{"formula": "ordered LiCuSe0.5Te0.5", "sg": "#187", "xc": "DFT-PBEsol", "remark": "without LO-TO splitting", "highest phonon wavenumber at q = 0 (without LO–TO splitting) [cm^-1]": 318}
{"formula": "ordered MgSb1.25As0.75", "sg": "#1", "xc": "DFT-r2SCAN", "hole effective mass (harmonic mean over directions) [m₀]": 0.717, "highest Γ-point phonon frequency of the simulation cell [cm^-1]": 290.3, "mixing energy relative to MgSb2 and MgAs2 in the Pna21 structure [meV/atom]": 9.426}
{"formula": "Ag1 Au4 In1", "sg": "#12", "xc": "MACE-MPA-0 (machine-learned potential)", "Voigt–Reuss–Hill shear modulus [GPa]": 16.66, "Hill-averaged Young's modulus [GPa]": 47.47, "Voigt-Reuss-Hill Poisson ratio ν_VRH": 0.425, "speed of sound (longitudinal, polycrystalline) [km s⁻¹]": 2.919, "aggregate shear-wave velocity V_S [km s⁻¹]": 1.054, "θ_D from elastic constants [K]": 134.4}
{"formula": "Ba3 Mg2 Zn1", "sg": "#123", "xc": "HISS+SOC", "atomic volume [Å^3/atom]": 40}
{"formula": "yttrium indium oxide", "sg": "#33", "case": "lattice fixed to that of BiInO3", "xc": "DFT-PBEsol", "remark": "without LO-TO splitting", "highest phonon wavenumber at q = 0 (without LO–TO splitting) [cm^-1]": 507, "experimental value": "unstrained YInO3 (P63cm): highest zone-centre phonon 611 cm⁻¹ (powder, 295 K, Raman)"}
{"formula": "titanium ditelluride", "sg": "#186", "case": "+4.5% biaxial strain parallel to (0001), zero out-of-plane strain", "xc": "DFT-r2SCAN", "DOS near E_F (about ±0.2 eV) [states/eV per atom]": 0.475}
{"formula": "ordered PbZn1.5Cd0.5O3", "sg": "#5", "xc": "DFT-PBEsol", "electron effective mass m* [m₀]": 0.96}
{"formula": "Ba2CdTeO6", "sg": "R-3", "case": "+3.6% biaxial strain in the (0001) plane", "xc": "SevenNet-0+D3(BJ) (machine-learned potential)", "elastic strain energy [meV/atom]": 20.63, "direction-averaged in-plane stress σ_ip (positive for tension) [GPa]": 5.997}
{"formula": "Ag1 Li1 Se1", "sg": "#216", "xc": "HSEsol", "atomic volume [Å^3/atom]": 19}
{"formula": "Pd1 Ta2", "sg": "#129", "xc": "DFT-HSE06", "remark": "doubtful: it includes the strain energy of another functional's geometry", "formation energy from the elements [eV/atom]": -0.3}
{"formula": "Ti3Fe2Ga3", "sg": "P-62m", "xc": "BEEF-vdW", "DOS near E_F (about ±0.2 eV) [states/eV per atom]": 0.789}
{"formula": "Ti6CN5", "sg": "P-3m1", "xc": "DFT-PBEsol", "DOS near E_F (about ±0.4 eV) [states/eV per atom]": 0.370, "Voigt–Reuss–Hill shear modulus [GPa]": 204.2, "Hill-averaged Young's modulus [GPa]": 497.7, "C11 [GPa]": 554.0, "C12 [GPa]": 156.2, "C13 [GPa]": 175.8}